Calculated properties

In experiments on unstrained CdTe (F-43m), the volume is 34.01 Å³/atom (diffraction). When CdTe (+1.6% axial strain in the [001] direction) is calculated with MACE-MPA-0 (machine-learned potential), the volume per atom is 36.9 Å^3/atom.
When MnFePd6 in P4/mmm, tetragonal is calculated with PBE, the mean density of states in a window of roughly ±0.2 eV centred on EF is 0.748 states/eV per atom, the DOS spin polarization near EF is -16.50 % and the maximum spin magnetic moment on a single atom is 3.906 Bohr magnetons.
We ran LDA on IrCoAl2 in P4/mmm, tetragonal (+2.4% axial strain along [100] at fixed cross-section) and found that its total magnetic moment per atom is 0.00 Bohr magnetons per atom.
As measured, Ti (P63/mmc) has a volume of 17.66 Å³/atom (diffraction). We ran LDA on fcc Ti and found that its volume per atom is 16.0 Å^3/atom.